DFT results

[r²SCAN] Ta₅NbN₃ (Cm): lattice parameter along the a axis = 5.284 Å, lattice constant b = 9.173 Å, lattice constant c = 4.943 Å
[GGA-PBE] schiavinatoite (BNbO₄): volume per atom = 9.1 A^3/atom; vs experiment: volume 8.81 Å³/atom (diffraction)
[GGA-PBEsol] KNaI2 (R-3m), (11-20) surface, 4.7 Å film: electron affinity (EA) = 1.97 eV
[PBE0] BiSb3Se3Te3 (Cm): theoretical width of the largest electronic gap close to EF = 0.587 eV, theoretical E_LUMO − E_HOMO = 0.587 eV
[PBE0@PBE] 1T-SnSSe, ultrathin sheet, 2 layers (remark: doubtful): E_vac − E_VBM = 7.22 eV
[r2SCAN+D3(BJ)-ATM] Zr₂IrAuSn₂ (112̄0) surface (R3m), 4.5 Å film: electron affinity (EA) = 3.91 eV
[HSE06@PBE] GaAlN₂ (P3m1): theoretical lowest direct band-gap energy E_dir = 3.985 eV
[RPBE] trigermanium tetranitride (I4̄3d): theoretical width of the largest electronic gap close to EF = 1.751 eV, theoretical E_LUMO − E_HOMO = 1.751 eV